Calculated properties

K₂MnSe₂ in Ibam, orthorhombic, Cu substituting for Mn (Cu_Mn), substituted fraction x = 1/6 by DFT-HSE06 (remark: not the ground state) => calculated widest gap near the Fermi level 2.033 eV, calculated gap between filled and empty levels 0.520 eV, net spin moment of the cell 24 μB, largest spin moment on one atom 4.503 μB
β-RhBi₂ by r2SCAN+SOC => calculated band gap 0.00 eV; vs experimental value: RhBi2 (phase not stated): band gap = 0 eV (a metal, no gap)
CuAuO₂ in I4₁22, tetragonal by DFT-HSE06 => density of states within about 0.4 eV of the Fermi level 0.157 states/eV per atom
In₂CrAlO₆ in R3, rhombohedral by DFT-PBEsol => bulk modulus 185 GPa
Cs₂AgFeCl₆ double perovskite, neutral Cl vacancy (V_Cl), 40-atom host supercell by SCAN+rVV10 (remark: not the ground state; doubtful: the run may have ended in a false, metastable or unconverged electronic or spin state) => calculated widest gap near the Fermi level 0.381 eV, calculated gap between filled and empty levels 0.000 eV; vs experimental value: undoped Cs2AgFeCl6 (Fm-3m): band gap = 1.55 eV
Ti₂Co₃Ga in P3̄m1, trigonal by DFT-r2SCAN => net magnetic moment 0.33 μB/atom
AgGaO₂ (100) in Pna2₁, orthorhombic, t_film = 10.9 Å by r2SCAN+rVV10 => calculated smallest direct gap 0.701 eV; vs experimental value: bulk AgGaO2 (Pna21): band gap = 2.19 eV (powder)
Li₂ReBr₆ in P3̄1m, trigonal, two-dimensional (2D) nanosheet, 1L by rVV10 (remark: not the ground state) => ionization energy 6.41 eV
Cd₅Zn₅S₈Te₂ in P1, triclinic, In substituting for Cd (In_Cd) (site 5 of 5), substituted fraction x = 1/10 by DFT-HSE06 => calculated widest gap near the Fermi level 1.173 eV, calculated gap between filled and empty levels 0.000 eV
Sr2Pd4ZnP3 in C222, Li substituting for Pd (site 1 of 3), 1 in 12 by PET-OMAD-S (machine-learned potential) => substitution energy -0.16 eV
La₅Ta₂O₁₂ in C2/m, monoclinic by DFT-r2SCAN => mean distance from Ta to its 6 nearest neighbours 2.037 Å
RhSi2 in C2/m, Au substituting for Rh (site 2 of 2), 1 in 12 by DFT-HSE06 => density of states within about 0.4 eV of the Fermi level 0.184 states/eV per atom
CoPtNiSi₆ in P3m1, trigonal, neutral Ni vacancy (V_Ni), pure-element reservoirs, 36-atom supercell by DFT-PBEsol => formation energy 2.83 eV
GeSiCSn in Pmm2, orthorhombic by BEEF-vdW => calculated band gap 0.00 eV
PrRh₃B₂ in P6/mmm, hexagonal by SevenNet-l3i5 (machine-learned potential) => volume 13.8 Å³/atom; vs experimental value: volume = 13.37 Å³/atom (diffraction)
Sr₂MnTe₂F₂ in P4̄m2, tetragonal, Bi substituting for Mn (Bi_Mn), substituted fraction x = 1/4 by DFT-r2SCAN => substitution energy 2.65 eV